Simulation summary

Compound, Space group, Case, Functional, Remark, Result, observed
AgCu6In, "P-6m2, No. 187", -, r²SCAN, -, a-axis length 5.360 angstrom; c lattice constant 4.302 angstrom; density 9.370 g cm⁻³; mean NN distance 2.579 angstrom, -
Al4FeNi3, "P4/mmm, No. 123", -, r²SCAN, -, bulk modulus K 181 GPa, -
Al3CoTa2, "R-3m, No. 166", -, EAM (force field), doubtful: it relaxed to a cell whose proportions differ from the given one's by over 8%, arithmetic mean of the Voigt and Reuss shear moduli 36.53 GPa; polycrystalline Young's modulus (Hill) 99.97 GPa; single-crystal elastic constant C11 169.3 GPa; single-crystal elastic constant C12 99.47 GPa; single-crystal elastic constant C13 100.8 GPa; single-crystal elastic constant C33 201.1 GPa, -
BrF2Na, "P63/mmc, No. 194", -, AM05, -, average electron effective mass 0.86 m0, -
HfSn2Se6, P-3m1, -, DSH, -, calculated bandgap 1.35 eV, -
N6Sc5Y, "P-3m1, No. 164", -, WC, -, DOS near EF (about ±0.4 eV) 0.041 states/eV per atom, -
Al5As4Sb, I-4m2, -, r²SCAN, -, calculated bandgap 1.45 eV, -
AsBa5P7, "Cm, No. 8", -, WC, doubtful: it includes the strain energy of another functional's geometry, ΔHf -0.84 eV per atom, -
Al2NbPt, "P4/mmm, No. 123", -, HSE, -, DOS near EF (about ±0.2 eV) 0.351 states/eV per atom; mean carrier speed at the Fermi energy 5.388 10⁵ m/s, -
Al2O3, R3m, "+3% biaxial strain in the (0001) plane, other dimensions held", N12-SX, -, calculated direct band gap 5.911 eV, unstrained Al2O3 (R-3c): band gap = 9.0 eV
VRuCoSi3, R3m, +1% biaxial strain in the (0001) plane, r²SCAN, -, atomic volume 14.1 A^3/atom, -
CaInSY2, "P4/mmm, No. 123", -, MS0, -, DOS near EF (about ±0.2 eV) 0.446 states/eV per atom, -
CaO6PbSe, "P312, No. 149", -, SevenNet-0 (machine-learned potential), -, minimum optical phonon frequency ω_min at the Γ point (imaginary modes negative) 77.10 1/cm, -
AlGa2PdPt2Ti3, "Amm2, No. 38", -, SevenNet-l3i5 (machine-learned potential), without LO-TO splitting, highest phonon wavenumber at q = 0 (without LO–TO splitting) 292 1/cm, -
AgBSe2, "Cc, No. 9", P = 4 GPa, r²SCAN, -, long-wavelength refractive index n∞ averaged over polarisation directions 2.818, -
F6IrK, "R-3m, No. 166", -, r²SCAN, -, atomic volume 15.0 A^3/atom, -